DFT results

We ran r²SCAN+D3(BJ)-ATM+SOC on Al4Te2SeS in P3m1, trigonal and found that its formation energy is -0.6 eV per atom.
We ran PBE on rock-salt silver(I) chloride in Fm-3m, cubic ((110)-plane biaxial strain: +3%) and found that its ε(0) is 21. In experiments on unstrained AgCl (Fm-3m), the static permittivity is 11.15 (295 K).
We ran PET-OMat-S (machine-learned potential) on Sn2AuPt in P-3m1, trigonal and found that its volume is 22 Å³ per atom.
We ran PBEsol on Zr4Cu4HgGe in Cmmm (-1% biaxial strain in the (010) plane) and found that its a-axis lattice constant is 4.103 Å, its cell length b is 13.23 Å, its unit-cell edge length c is 6.092 Å, its mass density is 8.963 g/cm^3, its avg. NN distance r_NN is 2.599 Å and its minimum first-shell distance around Zr is 2.736 Å.